Calculated properties

| compound | space group | measured | functional | volume [Å³ per atom] |
|---|---|---|---|---|
| LiSi | P4/mmm, No. 123 | LiSi (I41/a): volume = 15.70 Å³/atom (293 K, diffraction) | r2SCAN | 13.7 |